Task: estimate the HSE06 result for 1T-PdSe2 (under +2.25% shear between [0001] and [1-100]) (remark: without LO-TO splitting).
Answer: ω_max(Γ) 248 cm⁻¹
Experiment gives unstrained PdSe2 (orthorhombic puckered pentagonal layered, Pbca) a highest zone-centre phonon of 271.5 cm⁻¹ (300 K, Raman).